First-principles data

formula  space group  case  functional  remark  result  experiment
Co2Pt3  R-3m  -  r²SCAN  -  energy of formation -0.02 eV/atom  -
Na2H16SO12  P-1  under biaxial strain of +1.5% in the (001) plane  rVV10  -  volume 8.7 Å³/atom  unstrained Na2H16SO12 (P-1): volume 8.45 Å³/atom (293 K, diffraction)
InSH  Pm  -  RPA@r2SCAN  doubtful: it includes the strain energy of another functional's geometry  energy of formation -0.47 eV/atom  -
Ca3FeNb2O9  P-3m1  6 GPa  SevenNet-0 (machine-learned potential)  -  volume 12.4 Å³/atom  -
MnFe  P-3m1  -  EV93  -  density of states within about 0.2 eV of the Fermi level 1.093 states/eV per atom  -
PdPt3GeSi3  R3m  -  r2SCAN-L  -  energy of formation -0.35 eV/atom  -
Ba2In7Sn  P-4m2  ε_[110] = -0.5%, uniaxial  PET-MAD-S 1.6 (machine-learned potential)  -  volume 30.4 Å³/atom  -
NiGe  C2/m  under biaxial strain of +1% in the (001) plane  LDA  -  density of states within about 0.2 eV of the Fermi level 0.414 states/eV per atom  -
Co4Pt4Ni  I4/mmm  -  r²SCAN  -  density of states within about 0.2 eV of the Fermi level 0.825 states/eV per atom; spin polarisation near the Fermi level -50.05 %; largest spin moment on one atom 2.036 μB  -
GeBi2Sb2Te7  P-3m1  -  LDA  -  mean electron mass 0.11 m_e  -
LiBiOSe  P4/nmm  -  r²SCAN  -  volume 17.8 Å³/atom  -
Cu6GaSb  Pmm2  10 GPa  LDA  -  volume 12.1 Å³/atom  -
hexagonal Mn3Ge  -  ε_[0001] = -0.75%, uniaxial  PBEsol+DMFT  -  largest lasting moment of a d shell in the paramagnet 3.080 μB; largest instantaneous moment of a d shell 3.365 μB  -
Sr2LaInTe4  P2/m  -  mBEEF  -  volume 37.7 Å³/atom  -
Cr2HfVN4  R3m  -  SevenNet-l3i5 (machine-learned potential)  -  bulk modulus 313 GPa  -
La2Cu2AlInGa4  Pmm2  (100)-plane biaxial strain: +1.5%, cell clamped out of plane  r²SCAN  -  density of states within about 0.2 eV of the Fermi level 0.275 states/eV per atom; energy relative to the unstrained cell 5.442 meV/atom; mean in-plane stress, positive in tension 2.834 GPa  -
Ca2MnSbO6  C2/m  under +3.6% shear between [001] and [010]  HSE06  not the ground state  mean distance to the nearest neighbour 1.993 Å; shortest distance from Sb to its first shell of neighbours 1.941 Å; longest distance from Sb to its first shell of neighbours 2.011 Å  -
Hf5ZrSe3  R3  -  r²SCAN  -  volume 21.1 Å³/atom  -
Cd2Mg3S3Se2  Imm2  -  r²SCAN  -  volume 25.0 Å³/atom  -
In5SnSb2AsTe  P1  under biaxial strain of +1% in the (001) plane  GGA-PBEsol  -  energy relative to the unstrained cell 1.268 meV/atom; mean in-plane stress, positive in tension 0.613 GPa  -
CdHg3S4  R3m  -  PET-MAD-S 1.6+D3(BJ) (machine-learned potential)  -  bulk modulus 58 GPa  -
Cu6InGe  P4/mmm  -  GGA-PBEsol  -  density of states within about 0.2 eV of the Fermi level 0.295 states/eV per atom  -
AgAuZnSiS4  I-4  -  MN15  -  calculated smallest direct gap 3.630 eV  -
P2OS2  C2/m  -  MACE-MPA-0+D3(BJ) (machine-learned potential)  -  energy of formation -0.45 eV/atom  -